Within PBEsol, cubic diamond (C) is found to have a volume of 5.6 Å³ per atom. Experiment gives C (Fd-3m) a volume of 5.67 Å³/atom (283 K, diffraction).

Within rev-vdW-DF2, MnPTe<sub>3</sub> in No. 5 is found to have a calculated band gap of 0.00 eV.

Within PBEsol, CoKO<sub>2</sub> in No. 67 (-1% biaxial strain in the (110) plane) is found to have a longest distance from Co to its first shell of neighbours of 1.735 Å and a strain normal to the (110) plane of 0.483 %.

GaBNSb in No. 160 was studied in optB88-vdW, where its density of states within about 0.2 eV of the Fermi level equals 0.220 states/eV per atom.

Within MACE-MPA-0+D3(BJ) (machine-learned potential), B<sub>4</sub>N<sub>3</sub>P in No. 187 is found to have a lowest optical phonon at the zone centre (negative if imaginary) of -516.7 cm⁻¹.

Within r2SCAN, a nanosheet of ThTe<sub>3</sub> (remark: without LO-TO splitting) is found to have a highest zone-center phonon frequency of 195 cm⁻¹.

Within r2SCAN, ZrTiO4 in P2/c (remark: without LO-TO splitting) is found to have a highest zone-center phonon frequency of 814 cm⁻¹. Measurements on ZrTiO4 (alloy, Pbcn) find a highest zone-centre phonon of 799 cm⁻¹ (Raman spectroscopy).

Within PBE, Au<sub>3</sub>CsAsCl in No. 156 (remark: doubtful) is found to have a mean electronic relative permittivity of 9.953.